Simulation summary

We ran MACE-MPA-0 (machine-learned potential) on CdHg3MgS5 (R3m) (at 1.5 GPa) and found that its average volume per atom is 25.5 Å3/atom.
When Hf2RhHg3 (#99) is calculated with DFT (r2SCAN), the average volume per atom is 19.9 Å3/atom.
When cubic pyrochlore calcium pyrotantalate (+0.8% [111] uniaxial strain) is calculated with hybrid DFT (HSE06), the lattice parameter along the a axis is 10.46 Å, the mass density is 6.437 g/cm3, the nearest-neighbor distance averaged over all atoms is 2.052 Å, the shortest Ta nearest-neighbour distance is 1.970 Å, the maximum first-shell Ta–neighbour separation r_max is 1.981 Å and the mean transverse strain ε_trans is -0.158 %. In the lab, unstrained Ca2Ta2O7 (pyrochlore, Fd-3m) shows a = 10.42 Å.
We ran MACE-MPA-0 (machine-learned potential) on Ba2LaRhO6 (C2/m) and found that its average volume per atom is 16.1 Å3/atom.
When Mn4C2PSe (#187) is calculated with MACE-MPA-0 (machine-learned potential), the Voigt–Reuss–Hill shear modulus is 45.22 GPa, the VRH-averaged elastic modulus E is 116.0 GPa, the elastic constant C11 is 155.5 GPa, the elastic constant C12 is 64.67 GPa, the elastic constant C13 is 56.27 GPa and the elastic constant C33 is 136.6 GPa.
When Ta5Mo (#65) (at p = 16 GPa) is calculated with DFT (r2SCAN), the DOS near E_F (about ±0.2 eV) is 1.010 states/eV per atom.
We ran DFT (PBEsol) on NbFeBC (#129) (with the lattice vectors of HfFeBC) and found that its magnetic moment per atom is 0.42 μ_B/atom.
When arsenopyrite-type rhodium diantimonide (+1.2% [100] uniaxial strain) is calculated with DFT (r2SCAN), the lattice parameter along the a axis is 6.737 Å, the b-axis lattice constant is 6.590 Å, the cell parameter along the c axis is 6.739 Å, the mass density is 8.613 g/cm3, the nearest-neighbor distance averaged over all atoms is 2.629 Å and the shortest Sb nearest-neighbour distance is 2.604 Å. Experimentally, RhSb2 (P21/c) has a = 6.616, b = 6.56, c = 6.686 Å (powder, on the paper's own axes). Experimentally, unstrained RhSb2 (arsenopyrite, P21/c) has a density of 8.89 g/cm³ (298 K).